Calculated properties

Compound; Space group; System; Functional; Remark; Result; observed
tetragonal ordered Mg0.5Hg0.25Zn0.25S; I-42m; -; OFR2; -; directional harmonic mean hole mass ⟨1/mh*⟩⁻¹ 0.471 mₑ; -
tetragonal La2AuGe; P4/mmm; neutral La-on-Au antisite, 32-atom host supercell, chemical potentials taken from the elemental phases; r²SCAN; doubtful: it includes the strain energy of another functional's geometry; energy of formation 2.54 eV; -
tetragonal MgLa2YO; P4/mmm; neutral Mg vacancy, calculated in a cell of 40 atoms; r²SCAN; -; density of states N(E) averaged over approximately EF ± 0.4 eV 0.843 states/eV per atom; -
tetragonal Ag12In2Sn; I4/m; -; PET-OMat-S (machine-learned potential); -; formation enthalpy -0.04 eV per atom; -
hexagonal Co7Pd3; P-6m2; Fe-on-Co substitution (site 3 of 4), x_Fe = 14.3%; PBEsol+DMFT; -; "largest persistent d-electron local moment in the paramagnet 2.622 μB; largest instantaneous d-shell magnetic moment 2.805 μB"; -
rhombohedral ScZr2Rh4Zn; R-3m; (11-20) slab, 6.7 Å thick layer; r²SCAN; -; "nearest-neighbor distance averaged over all atoms 2.665 angstrom; film thickness measured between the outermost atomic centers 4.783 angstrom; shortest interatomic distance 2.612 angstrom"; -
rhombohedral Au2InSn; R3m; -; PBEsol; -; formation enthalpy -0.13 eV per atom; -
orthorhombic MgPd3O6; Cmmm; Au-on-Pd substitution (6-fold site), 1 out of 12; r²SCAN; -; "net μ_spin per cell 1 μB; highest spin moment of any atom 0.303 μB"; -
monoclinic TiPt7; C2/m; -; r²SCAN; -; "unit-cell parameter a 5.548 angstrom; cell length b 5.547 angstrom; c lattice constant 8.364 angstrom"; -
tetragonal Rh2InSi; P4/mmm; Cd-on-In substitution, 1 out of 8; PBEsol; -; density of states N(E) averaged over approximately EF ± 0.4 eV 0.320 states/eV per atom; -
monoclinic germanium(IV) oxide; C2/m; (0 0 1) slab, 10.5 Å thick layer; SCAN+rVV10; doubtful: it includes the strain energy of another functional's geometry; γ_surf 0.91 J/m2; -
C40 chromium disilicide; P6_222; Cu-on-Cr substitution, 1 out of 9; HSE06; -; "computed widest band gap in the vicinity of the Fermi level 0.294 eV; computed energy gap between occupied and unoccupied states 0.000 eV"; undoped CrSi2 (hexagonal C40, P6222): band gap = 0.4 eV (quoted from earlier experiments)